Calculated properties

With r2SCAN meta-GGA, we obtain for HfWVC₃ [P3m1] an E_f of -0.50 eV per atom.
Calculations on Ba2LaNbO6 [C2/m] (-2% biaxial strain in the (100) plane) with PET-OMAD-S+D3(BJ) (machine-learned potential) yield a mean atomic volume of 15.4 Å³/atom. When unstrained Ba2LaNbO6 (C2/m) is measured, the volume is 15.61 Å³/atom (300 K, diffraction).
With HSEsol, we obtain for HfGe₃O₈ [C2/m] a theoretical E_g of 3.31 eV.
Calculations on AlSc₂N₃ [C2/m] (ordered C2/m structure with 44% unlike-atom pairs) with TPSS (remark: doubtful: it includes the strain energy of another functional's geometry) yield an E_f of -1.71 eV per atom.
Calculations on CoZnSiO₄ [Imma] (under biaxial strain of +1% in the (100) plane) with GGA-PBEsol yield a net spin moment of 0.00 μB per atom.
With GGA-PBE, we obtain for LaIr3Si2 [P6/mmm] (-3% biaxial strain in the (0001) plane) a strain energy of 35.62 meV atom⁻¹ and a half-trace of the in-plane stress tensor (compression negative) of -11.62 GPa.
With PET-MAD-S 1.6 (machine-learned potential), we obtain for Sc₃GaC [Pm3̄m] (fixed Sc₃SnC cell) a longitudinal acoustic velocity (polycrystalline average) of 7.065 km s⁻¹, a shear sound speed (polycrystalline) of 4.580 km s⁻¹ and a Debye characteristic temperature from elastic data of 565.7 K.
With AM05+U, we obtain for KLaHfO₄ [P4/nmm] a theoretical E_g of 3.48 eV.